First-principles data

[DFT (PBEsol)] tetragonal MnN, +1.6% equibiaxial strain in (001): magnetic moment = 0.00 μB/atom
[MGGAC] tetragonal Ti2PdCu in P4/mmm, cell parameters taken from Sc2PdCu: magnetic moment = 0.59 μB/atom
[HSE06 hybrid DFT] Fe2Zn2OTe3 in C222 (remark: doubtful: it relaxed to a cell whose proportions differ from the given one's by over 8%): magnetic moment = 0.00 μB/atom
[HSEsol] orthorhombic MnLi5 in Cmmm (remark: not the ground state; doubtful: it relaxed to a cell whose proportions differ from the given one's by over 8%): magnetic moment = 0.80 μB/atom
[r2SCAN meta-GGA] tetragonal Rb2MnCl4Br2 in I4/mmm: magnetic moment = 0.33 μB/atom
[r2SCAN meta-GGA] monoclinic Au3CoNi2O6 in C2/m (remark: not the ground state): magnetic moment = 0.17 μB/atom
[HISS] Mn3Pt in Pm-3m: magnetic moment = 2.97 μB/atom
[BEEF-vdW] orthorhombic CoCuCrS4 in P222: magnetic moment = 0.29 μB/atom
[LAK] L12 CrNi3, uniaxial strain ∥ [001]: +2%: magnetic moment = 1.09 μB/atom
[DFT-LDA] monoclinic Ti2Si2O7 in C2/m: magnetic moment = 0.10 μB/atom
[DFT-LDA] trigonal Mg2EuAs2 in P-3m1, -1% equibiaxial strain in (0001): magnetic moment = 1.39 μB/atom
[r2SCAN meta-GGA] rhombohedral NiPt in R-3m: magnetic moment = 0.56 μB/atom [measured: Ni0.5Pt0.5 (alloy, Fm-3m): saturation moment per atom 0.22 μB (average moment per atom)]
[r2SCAN meta-GGA] hexagonal Fe3MgSn2 in P6/mmm: magnetic moment = 1.13 μB/atom
[WC] cubic RhNiP in F-43m, cell parameters taken from CuNiP: magnetic moment = 0.00 μB/atom
[r2SCAN meta-GGA] tetragonal PdNi2Ga in P4/mmm: magnetic moment = 0.23 μB/atom
[PBEsol+U+SOC] orthorhombic CsAuMnTe2 in Cmme (remark: not the ground state): magnetic moment = 1.00 μB/atom
[HSE06 hybrid DFT] Fr2MoCuI6 in Fm-3m, at 1.5 GPa (remark: not the ground state): magnetic moment = 0.30 μB/atom
[r2SCAN meta-GGA] D019 Fe3Ga in P63/mmc, -1.6% biaxial strain in the (10-10) plane: magnetic moment = 1.88 μB/atom
[r2SCAN meta-GGA] tetragonal FeRu3Pt4 in I4/mmm (remark: not the ground state): magnetic moment = 0.82 μB/atom
[DFT-LDA] monoclinic Ta10CoIr in C2/m: magnetic moment = 0.04 μB/atom
[r2SCAN meta-GGA] rhombohedral SrVO2 in R-3m, cell parameters taken from CaVO2: magnetic moment = 0.74 μB/atom
[r2SCAN+SOC] L12 CrPt3: magnetic moment = 0.76 μB/atom [measured: saturation moment per atom 0.545 μB (Cu3Au type, 0 K, ordered state)]
[B3LYP] monoclinic CaMnS2O8 in C2/m: magnetic moment = 0.42 μB/atom
[r2SCAN meta-GGA] orthorhombic VPd2Ag in Fmmm: magnetic moment = 0.00 μB/atom